Calculated properties

SrCaF5 in P4/mmm / HSE06 / calculated band gap: 0.88 eV
C12H15NO4 in P-1, #2 / r2SCAN+rVV10 / electrons per atom (filled shells, C 2p): 2.8 / band centre from the valence band top (filled shells, C 2p): -5.26 eV / electrons per atom (filled shells, H 1s): 0.6 / band centre from the valence band top (filled shells, H 1s): -5.33 eV / electrons per atom (filled shells, O 2p): 4.4 / band centre from the valence band top (filled shells, O 2p): -4.73 eV
Ni3Pt3Al2 in Pmmm, #47 / r2SCAN (remark: metallic, and in good metals electrons carry most of the heat) / bulk over shear modulus: 2.13 / longitudinal sound speed: 5.24 km/s / transverse sound speed: 2.82 km/s / mean sound speed: 3.15 km/s / Debye temperature: 398 K / minimum lattice thermal conductivity: 1.1 W/(m K)
GeO2 in C2/c, #15 / r2SCAN / energy of formation: -1.70 eV per atom [experiment: GeO2 (phase not stated): formation enthalpy = -131.7 kcal/mol (298 K)]
Mg3ZnSn3 in Cmmm, #65 / r2SCAN / nearest neighbours (Zn–Sn): 2.85 Å / nearest neighbours (Mg–Zn): 2.93 Å / nearest neighbours (Sn–Sn): 3.10 Å
SrPtSn in P21/c, #14 / r2SCAN / calculated band gap with spin-orbit coupling: 0.00 eV
Tl3(SeO4)F in P-43m, #215 / HSE06 / calculated least direct gap: 4.06 eV / calculated band gap with spin-orbit coupling: 3.37 eV / calculated least direct gap with spin-orbit coupling: 3.90 eV
LuY7O12 in I212121, #24 / r2SCAN / distance to the next valence band: 0.00 eV
Rb2PuF6 in P-3m1, #164 / r2SCAN / electron density of states mass: 23 m_e / effective density of conduction states at 300 K: 2.7e+21 per cm³ / distance to the next conduction band of its spin: 0.18 eV / distance to the conduction bottom of the other spin: 0.95 eV / hole density of states mass: 26 m_e / effective density of valence states at 300 K: 3.2e+21 per cm³
MgAg2In in P4/mmm, #123 / r2SCAN / nearest neighbours (Mg–Ag): 2.86 Å / nearest neighbours (Ag–In): 2.98 Å
HfTiMnRh in P4mm / r2SCAN / wavelength (dip in reflectance): 620 nm / reflectance (dip in reflectance): 52 %
RhGa3 in P42/mnm, #136 / r2SCAN / energy of formation: -0.43 eV per atom [experiment: formation enthalpy = -179.6 kJ/mol, or -0.4654 eV/atom (powder, high-temperature direct synthesis calorimetry)]